Simulation summary

MnSe [P63/mmc], on the lattice of MnTe by DFT-PBE -> mean nearest-neighbour distance 2.863 Å, mean distance d_avg of the 6 nearest atoms from the Se site 2.864 Å
rhombohedral Sb2Te3 [R-3m], -1% isotropic strain within the (0001) plane by optB88-vdW -> V/N 34.1 Å^3/atom [measured: unstrained Sb2Te3 (R-3m): volume = 31.97 Å³/atom (302 K, diffraction)]
ScAlO3 [R3c], -0.8% biaxial strain in the (0001) plane by DFT-PBEsol -> energy relative to the unstrained structure 1.987 meV per atom, direction-averaged in-plane stress σip (positive for tension) -3.942 GPa
Mg2SiSe6S, sheet, +0.75% biaxial strain in its plane by PW91 (remark: doubtful: the cells may differ in a second way, such as a distortion that only some of them made, so their differences needn't come from the stated change) -> EA 5.23 eV
trigonal ordered In1.5Al1.5NSb2 [P3m1] by DFT-PBEsol -> V/N 24.8 Å^3/atom
Ca2ZrTiO6 [P4/mmm], on the lattice of Sr2ZrTiO6 by revPBE -> theoretical band-gap energy 1.53 eV
monoclinic ZrPtS4 [P2/m], uniaxial strain ε = -1% along [010] by PET-OMAD-S+D3(BJ) (machine-learned potential) -> V/N 18.3 Å^3/atom
HfCoPdSi2 [Cmme] by PET-OMat-S (machine-learned potential) -> lowest optical-branch frequency at the BZ center (negative for an imaginary mode) 81.02 cm-1
trigonal TiSnS3Se [P3m1], +2.4% isotropic strain within the (0001) plane by PBE+D3(BJ) -> lattice parameter a 3.644 Å, c 11.36 Å, D_calc 4.344 g/cm³, mean nearest-neighbour distance 2.537 Å, minimum first-shell distance around Se 2.609 Å, longest Se–neighbour distance in the first coordination sphere 2.609 Å
orthorhombic HfTiN [Cmmm], uniaxially strained by -3% along [010], zero transverse strain by PET-OMAD-S (machine-learned potential) -> energy relative to the unstrained structure 15.48 meV per atom, axial stress under uniaxial loading (tensile positive) -12.59 GPa
α-GeTe, -1% isotropic strain within the (0001) plane by DFT-PBEsol (remark: without LO-TO splitting) -> highest optical phonon frequency at Γ 123 cm-1 [measured: unstrained GeTe (rhombohedral, R3m): highest zone-centre phonon = 140 cm⁻¹ (A1 mode, Raman)]
trigonal Pt3SSe5 [P3m1] by rVV10 -> theoretical band-gap energy 0.00 eV
rock-salt SiC [Fm-3m] by DFT (LDA) -> theoretical band-gap energy 0.00 eV [measured: SiC (α (wurtzite), P63mc): band gap = 3.3 eV (indirect)]
Sn3GeSe4 [Imma] by DFT-PBEsol (remark: doubtful: the cells may differ in a second way, such as a distortion that only some of them made, so their differences needn't come from the stated change) -> ΔE vs. P4/mmm order -3.089 meV per atom
TiS2, sheet by PBE+rVV10L -> EA 6.05 eV
hexagonal InTe [P63/mmc] by PBE+D4+SOC -> V/N 35.3 Å^3/atom [measured: InTe (Fm-3m): volume = 29.22 Å³/atom (diffraction)]